First-principles data

## NbS₄₈Ti₁₀V₁₇ (001) surface [C2/m]
r2SCAN results
surface energy γ: 0.27 J m-2

## Ag₂HgS₃SeSn [Cm]
r2SCAN+rVV10 results
theoretical density: 5.90 g/cm^3
E_hull (compound itself excluded from the hull): 31 meV per atom
cohesion energy: 3.09 eV per atom

## CaGd2Mg2Si3O12 [I41/acd]
PBEsol ΔSCF, scaled to measurement results
estimated E_abs (Ce³⁺, lowest 4f→5d): 2.42 eV

## N₃OY₄ (100) surface [I4/mmm]
r2SCAN results
surface energy γ: 1.17 J m-2

## BLiS₄Zn₂ [Pmc2₁]
r2SCAN results
electron effective mass m*: 0.52 m_e

## orthorhombic NiSe₅Ta₂
HSE06 results
calculated energy gap: 0.00 eV

## GdLiMg₇O₁₆Sr₇ [Pm]
r2SCAN results
bulk modulus: 112 GPa

## Ga₂KNaO₁₂Ti₄ [P2₁/m]
r2SCAN results
volume: 12.6 Å^3/atom